First-principles data

formula & space group & system & theory & remark & result & expt. \\
\hline
hexagonal HfCu$_{2}$ & P6/mmm & (11$\bar{2}$0) facet, 12.7 Å thick film & optB88-vdW & - & electronic density of states near the Fermi level (within about 0.2 eV) 0.682 states/eV per atom & - \\
TaRhCu2Ni2 & Imm2 & - & rMS-RPBEl & - & electronic density of states near the Fermi level (within about 0.4 eV) 0.731 states/eV per atom; enthalpy of mixing ΔH$_{mix}$ from the F$\bar{4}$3m end members TaRhNi$_{4}$ and TaRhCu$_{4}$ 16.12 meV per atom & - \\
beta-ZnP2 & P21/c & Pb substituting for P (site 3 of 4), 1 in 16 & HSE06 hybrid DFT & - & computed max. energy gap near E$_{F}$ 0.590 eV; computed energy gap between occupied and unoccupied states 0.000 eV & undoped ZnP2 (beta, monoclinic, P21/c): band gap 1.6 eV (exciton optical spectroscopy) \\
tetragonal TiGeO$_{4}$ & I$\bar{4}$m2 & (100) facet, 7.4 Å thick film & GGA-PBEsol & - & computed energy gap 3.07 eV & - \\
rhombohedral GdIn & R$\bar{3}$m & - & GGA-PBEsol & - & density ρ 8.621 g/cc; avg. NN distance r$_{NN}$ 3.240 angstrom; average distance d$_{avg}$ from Gd to the 8 nearest atoms 3.241 angstrom & - \\
rhombohedral ScHCl & R$\bar{3}$m & atomically thin sheet, 2-layer & vdW-DF-C09 & - & work function Φ 3.89 eV & - \\
orthorhombic Y$_{2}$Co$_{3}$ZnGe$_{4}$ & C222 & Lu-on-Y substitution, 1/6 substitution & r2SCAN meta-GGA & - & electronic density of states near the Fermi level (within about 0.4 eV) 0.566 states/eV per atom; spin polarization near E$_{F}$ -11.04 %; largest atomic spin magnetic moment 1.604 Bohr magnetons & - \\
monoclinic Ba$_{4}$PoI$_{4}$ & C2/m & - & WC & - & electronic density of states near the Fermi level (within about 0.4 eV) 0.541 states/eV per atom & - \\
1T-tin disulfide & - & - & PBEsol+SOC & - & computed max. energy gap near E$_{F}$ 1.341 eV; computed energy gap between occupied and unoccupied states 1.341 eV & band gap 2.1 eV (n-type) \\
monoclinic ScNiF$_{5}$ & C2/c & - & GGA-PBEsol & not the ground state & largest atomic spin magnetic moment 1.687 Bohr magnetons & - \\
orthorhombic YCu$_{3}$Al$_{2}$ & Cmmm & neutral missing Cu atom (8-fold site), cell size N$_{atoms}$ = 36 & r2SCAN meta-GGA & - & electronic density of states near the Fermi level (within about 0.4 eV) 0.389 states/eV per atom & - \\
monoclinic HgSb$_{2}$Se$_{2}$Cl$_{2}$ & C2/m & - & GGA-PBEsol & - & volume 27.3 Å^3/atom & - \\